## cubic BaF2 in Fm-3m, #225
optB86b-vdW results
a-axis length: 6.183 angstrom
observed: a = 6.2 Å (diffraction)

## V6O13 in C2/m
r2SCANh results
shear modulus (isotropic average): 76.4 GPa
aggregate Young's modulus: 201 GPa
Poisson's ratio of a randomly oriented polycrystal: 0.316
elastic stiffness coefficient c11: 317 GPa
elastic stiffness coefficient c12: 147 GPa
elastic stiffness coefficient c13: 96.6 GPa

## cubic NaClO3
PBE+D3 results
formation enthalpy: -0.75 eV atom⁻¹
observed: formation enthalpy -83.6 kcal/mol (291 K)

## Heusler Rh2MnSn in Fm-3m
LAK results
formation enthalpy: -0.58 eV atom⁻¹

## Bi4Si3O12 in I-43d
PBE+D3 results
elastic stiffness coefficient c33: 143 GPa
elastic stiffness coefficient c44: 49.8 GPa
elastic stiffness coefficient c66: 49.8 GPa

## CdP4 in P21/c, #14
MS2 results
formation enthalpy: -0.08 eV atom⁻¹

## sphalerite-type CdTe
HSE06 hybrid DFT results
shear modulus (isotropic average): 15.1 GPa
aggregate Young's modulus: 40.1 GPa
Poisson's ratio of a randomly oriented polycrystal: 0.327
elastic stiffness coefficient c11: 51.0 GPa
elastic stiffness coefficient c12: 32.6 GPa
elastic stiffness coefficient c13: 32.6 GPa
observed: shear modulus 14 GPa (polycrystal, 298 K), Young's modulus 38 GPa (polycrystal, 298 K), Poisson's ratio 0.4, C11 53 GPa (zincblende), C12 36.5 GPa (zinc blende)

## NaVSi2O6 in C2/c
SCAN results
shear modulus (isotropic average): 75.9 GPa
aggregate Young's modulus: 190 GPa
Poisson's ratio of a randomly oriented polycrystal: 0.251
elastic stiffness coefficient c11: 230 GPa
elastic stiffness coefficient c12: 95.2 GPa
elastic stiffness coefficient c13: 56.6 GPa

## CuNb3O8 in P21/c, #14, on the r2SCAN structure
CAM-B3LYP results
theoretical band gap E_g: 4.63 eV
observed: band gap 1.3 eV (300 K)

## LuCoC2 in Amm2
BLYP results
V/N: 12.0 Å³ per atom

## K2Mg(CO3)2 in R-3m, #166
vdW-DF3-opt2 results
a-axis length: 5.166 angstrom
lattice parameter c: 17.008 angstrom
observed: a = 5.154, c = 17.288 Å (single crystal, synchrotron single-crystal XRD)

## YbFe2O4 in R-3m, #166
vdW-DF2 results
V/N: 13.4 Å³ per atom
observed: volume 12.33 Å³/atom (diffraction)

## rhombohedral KIO3 in R3m, #160
DFT (PBE) results
a-axis length: 6.297 angstrom
lattice parameter c: 8.329 angstrom

## B2 TiRu
vdW-DF-cx results
formation enthalpy: -0.76 eV atom⁻¹
observed: formation enthalpy -154 kJ/mol (by calorimetry)

## L12 FePd3
rev-vdW-DF2 results
formation enthalpy: -0.09 eV atom⁻¹
observed: formation enthalpy -63.99 kJ/mol (high-temperature direct synthesis calorimetry)

## P-phase NaNbO3 in Pbcm, #57
r2SCAN0 results
V/N: 11.6 Å³ per atom
observed: volume 11.89 Å³/atom (diffraction)